GGA-PBEsol predicts that tetragonal LaFe₂C₂ (space group #139) (+4.5% biaxial strain parallel to (001)) (remark: without LO-TO splitting) has a highest Γ-point phonon frequency of 577 1/cm.
r²SCAN predicts that D022 Pd₃In (at 5 GPa) (remark: without LO-TO splitting) has a highest Γ-point phonon frequency of 214 1/cm.
rVV10 gives trigonal ordered NbSe₁.₇₅S₀.₂₅ (space group #156) an enthalpy of formation of -0.82 eV/atom.
r²SCAN predicts that tetragonal RbMgAgTe₂ (space group #119) (+1% [001] uniaxial strain) (remark: without LO-TO splitting) has a highest Γ-point phonon frequency of 250 1/cm.
r²SCAN+D3(BJ) predicts that hexagonal BaAs (space group #187) has a theoretical direct band gap of 1.047 eV.
HSE gives tetragonal Ni₂Cu₂Al (space group #139) (+1% biaxial strain parallel to (001)) (remark: doubtful: it relaxed to a cell whose proportions differ from the given one's by over 8%) a theoretical energy gap of 0.00 eV.
PET-MAD-S 1.6 (machine-learned potential) predicts that hexagonal In₃PAs₂ (space group #186) has a volume per atom of 27.5 A^3/atom.
rSCAN gives cubic LiTl₂AlCl₆ (space group #225) a volume per atom of 23.3 A^3/atom.
r²SCAN+rVV10 gives tetragonal Sr₂CaCu (space group #99) a volume per atom of 36.2 A^3/atom.
LDA predicts that tetragonal NbCuRhAl (space group #99) has a theoretical energy gap of 0.00 eV.
PBEsol+D3(BJ) predicts that SrZn2TeO6 (space group R-3) (remark: doubtful: it includes the strain energy of another functional's geometry) has an enthalpy of formation of -1.77 eV/atom.
HSE gives Ga2S2Te (space group I41md) (-0.75% biaxial strain in the (110) plane) a theoretical energy gap of 3.03 eV.
GFN1-xTB (tight binding) gives tetragonal ordered InP₀.₂As₀.₈ (space group #119) (+2.4% biaxial strain parallel to (001)) an E_strain of 4.807 meV/atom and a half-trace of the in-plane stress tensor (compression negative) of 1.149 GPa.
HSE06+D3(BJ) gives Ba3SrTe2Br4 (space group Pm) an enthalpy of formation of -2.37 eV/atom.
MACE-MPA-0 (machine-learned potential) gives monoclinic KRuO₃ (space group #11) (remark: without LO-TO splitting) a highest Γ-point phonon frequency of 766 1/cm.
WC gives Tl3NbS4 (space group I-43m) a theoretical direct band gap of 2.434 eV. As measured, it has a band gap of 2.58 eV.
GGA-PBEsol gives orthorhombic yttrium vanadate (space group #63) an enthalpy of formation of -3.00 eV/atom.
GGA-PBEsol gives orthorhombic MgLaY (space group #63) a ρ(300 K) of 91.7 micro-ohm cm.
LAK predicts that monoclinic lead dichloride (space group #11) (+1.5% (100) biaxial strain, out-of-plane dimension fixed) has an E_strain of 2.252 meV/atom and a half-trace of the in-plane stress tensor (compression negative) of 0.861 GPa.
N12 gives monoclinic Cu₂ZnGeS₃Te (space group #8) a transverse sound velocity vt of the polycrystalline aggregate of 2.526 km/s and an elastic Debye temperature θD of 308.9 K.
GGA-PBEsol predicts that monoclinic Mg₂SiGe₂ (space group #8) has a bulk modulus B of 54 GPa.
GGA-PBEsol predicts that AgIn2PSe2 (space group I-4m2) (-1% biaxial strain in the (001) plane) has a volume per atom of 26.5 A^3/atom.
MS2 gives tetragonal lanthanum orthovanadate (+3% [001] uniaxial strain) a theoretical energy gap of 3.19 eV. In the lab, LaVO4 (P21/c) shows an optical gap of 3.4 eV (roughly, from a Tauc plot that assumes an indirect gap, at room temperature, by diffuse reflectance, on a polycrystal).
r²SCAN gives BaNiSnGe2 (space group I4mm) a ρ × λ parallel to the c axis of 22.87 10⁻¹⁶ Ω m².